DFT results

Task: estimate the DFT-HSE06 result for CaSO$_{4}$ (Pnma).
Answer: calculated least direct gap 8.14 eV

Task: estimate the r2SCAN+U result for Hg$_{2}$Ni$_{3}$TeO$_{8}$ (R$\bar{3}$m).
Answer: calculated least direct gap 0.22 eV

Q: What does HSE06+D3 give for BiSiTe$_{3}$ (R$\bar{3}$)?
A: The calculated least direct gap is 1.07 eV, the density is 6.63 g/cm³ and the energy above competing phases is -39 meV/atom.
In the lab, BiSiTe3 (R-3) shows a band gap of 0.25 eV (infrared absorption edge).

Q: What does DFT-HSE06 give for BaNd$_{2}$MnSeS$_{4}$ (Pnma) (remark: 4f levels left out)?
A: The calculated least direct gap is 2.01 eV.

Task: estimate the DFT-HSE06 result for LiBO$_{2}$ (Cmc2$_{1}$).
Answer: calculated least direct gap 7.07 eV
In experiments on LiBO2 (P21/c), the optical gap is 7.56 eV (vacuum-UV transmission cutoff).

Q: What does DFT-HSE06 give for (NO)(B$_{2}$F$_{7}$) (P2$_{1}$)?
A: The calculated least direct gap is 5.08 eV.

Q: What does DFT-HSE06 give for kesterite-type CZGeS?
A: The calculated least direct gap is 2.00 eV, the calculated band gap with spin-orbit coupling is 2.00 eV, the density is 4.31 g/cm³ and the energy above competing phases is -19 meV/atom.
As measured, it has a band gap of 1.85 eV (kesterite, direct) and a band gap of 2.25 eV (single crystal, spectroscopic ellipsometry at room temperature). As measured, Cu2ZnGeS4 (tetragonal) has a density of 4.3561 g/cm³ (from lattice parameters, X-ray).

Q: What does DFT-HSE06 give for TiSe (P6$_{3}$mc)?
A: The calculated least direct gap is 1.11 eV, the density is 4.20 g/cm³ and the energy above competing phases is 226 meV/atom.

Q: What does DFT-HSE06 give for K$_{3}$Cu$_{3}$P$_{2}$ (R$\bar{3}$m)?
A: The calculated least direct gap is 2.09 eV.

Task: estimate the DFT-HSE06 result for Ru$_{2}$ZnIn$_{4}$Sn (P4$_{2}$/m).
Answer: calculated least direct gap 0.90 eV, density 8.15 g/cm³ and energy above competing phases 5 meV/atom

Task: estimate the DFT-HSE06 result for Al6Ge4O15 (R3).
Answer: calculated least direct gap 5.32 eV

Q: What does HSE06+D3 give for CsICl$_{2}$ (P6$_{3}$/mmc)?
A: The calculated least direct gap is 3.77 eV, the calculated band gap with spin-orbit coupling is 3.25 eV, the density is 3.82 g/cm³ and the energy above competing phases is 132 meV/atom.
As measured, CsICl2 (R-3m) has a density of 3.86 g/cm³.